{"formula": "MoSr2O4", "sg": "I4/mmm", "xc": "r2SCAN+U", "volume [Å^3/atom]": 14.5}
{"formula": "AgTlS", "sg": "Pnma", "xc": "r2SCAN", "formation enthalpy [eV per atom]": -0.29, "experimental value": "formation enthalpy = -72.91 kJ/mol (298 K, EMF)"}
{"formula": "Cs2Cd3Nb2S9", "sg": "P1", "case": "gap: G0W0, wavelength: 589, thickness: 500", "xc": "r2SCAN with independent particles and G0W0's gap, where absorption reaches 1 per μm", "photon energy at which the absorption coefficient reaches 1 μm⁻¹ [eV]": 3.62}
{"formula": "GaSc3C", "sg": "Pm-3m", "xc": "r2SCAN", "bulk modulus K [GPa]": 108}
{"formula": "Co7O12", "sg": "R-3", "xc": "r2SCAN+rVV10", "crystal density [g cm⁻³]": 6.34, "energy relative to competing phases [meV per atom]": 31, "cohesive energy per atom [eV per atom]": 4.89, "electronic DOS g(EF) [per eV per atom]": 0.05}
{"formula": "Ru3CoTa4", "sg": "Im-3m", "xc": "r2SCAN", "volume [Å^3/atom]": 15.5}
{"formula": "BeZrB4", "sg": "Cmmm", "xc": "r2SCAN", "volume [Å^3/atom]": 8.7}
{"formula": "AgKF6", "sg": "R-3", "xc": "r2SCAN", "crystal density [g cm⁻³]": 3.77, "energy relative to competing phases [meV per atom]": -29, "cohesive energy per atom [eV per atom]": 2.63}